DFT results

HISS predicts that LaCu2Ga3 (No. 191) has a compression modulus of 93 GPa. DFT-PBEsol predicts that TaZnAl (No. 129) has a formation enthalpy of -0.08 eV/atom. DFT (LDA) gives MgHfN2 (I41/amd) a volume per atom of 10.7 Å³ per atom. AM05+SOC gives Zn2BiS (R-3m) a calculated bandgap of 0.00 eV. DFT-r2SCAN predicts that LuFCl2 (No. 15) (under 4 GPa pressure) has a longest Cl bond length in the first coordination shell of 3.340 Å and a volume strain εV of -5.300 %. PBEsol+DMFT predicts that Co2FeSn3 (Cmmm) (remark: not the ground state) has a calculated bandgap of 0.00 eV. Experiment gives PtGe (Pnma) a volume of 16.14 Å³/atom (diffraction). HSE12s predicts that MnP-type platinum monogermanide has a volume per atom of 16.2 Å³ per atom. rev-vdW-DF2 gives MgAl2Se4 (R-3m) a formation enthalpy of -0.99 eV/atom. LAK gives BaMgAl3 (I-4m2) a calculated bandgap of 0.00 eV. DFT-PBEsol predicts that Sr6AsN (No. 12) (uniaxial [100] strain of -2%) (remark: without LO-TO splitting) has a highest-frequency Γ mode without LO–TO splitting of 279 cm^-1. TASK predicts that BaCaMo2O8 (No. 82) (remark: doubtful) has a mh* (harmonic average over directions) of 2.364 mₑ. In the lab, SiC (3C (zinc blende), F-43m) at ambient pressure shows a highest zone-centre phonon of 797.5 cm⁻¹ (292 K, FTIR reflectance). DFT-PBEsol gives carborundum (No. 44) (under 8 GPa pressure) (remark: without LO-TO splitting) a highest-frequency Γ mode without LO–TO splitting of 971 cm^-1.